Calculated properties

In the lab, GeTe (R3m) shows a shear modulus of 23.4 GPa (ultrasonic pulse-echo time of flight) and a Young's modulus of 50.9 GPa (resonant ultrasound spectroscopy at room temperature). When GeTe in Pnma, #62 is calculated with r²SCAN, the G is 11 GPa and the modulus of elasticity is 28 GPa.
We ran r²SCAN on Pt2Mo-type MoNi2 in Immm, #71 and found that its G is 103 GPa and its modulus of elasticity is 272 GPa.
When CaBe2Ge2-type Ir2NdSi2 is calculated with r²SCAN, the G is 73 GPa and the modulus of elasticity is 194 GPa.
When AsN3Th3 in R-3, #148 is calculated with r²SCAN, the G is 50 GPa and the modulus of elasticity is 129 GPa.
Experiment gives O3Sc2 (Ia-3) a shear modulus of 90.52 GPa (sonic resonance) and a Young's modulus of 225 GPa (ceramic). When O3Sc2 in R-3c, #167 is calculated with r²SCAN, the G is 89 GPa and the modulus of elasticity is 231 GPa.
When hexagonal AlCe3 is calculated with r²SCAN, the G is 23 GPa and the modulus of elasticity is 57 GPa.
When HfLa3Sb5 in P6_3/mcm, #193 is calculated with r²SCAN, the G is 35 GPa and the modulus of elasticity is 90 GPa.
When alpha-quartz BeF2 in P3_121, #152 is calculated with r²SCAN+U, the G is 25 GPa and the modulus of elasticity is 56 GPa.
We ran r²SCAN+rVV10 on As3Cd4Rb in R-3m, #166 and found that its G is 22 GPa and its modulus of elasticity is 56 GPa.
When Ag3Te2 in P-42_1m, #113 is calculated with r²SCAN, the G is 9 GPa and the modulus of elasticity is 25 GPa.
We ran r²SCAN+U on cryolite-type F6Na3Ti and found that its G is 19 GPa and its modulus of elasticity is 50 GPa.
We ran r²SCAN on Hf3Co4Si4 in Immm and found that its G is 123 GPa and its modulus of elasticity is 304 GPa.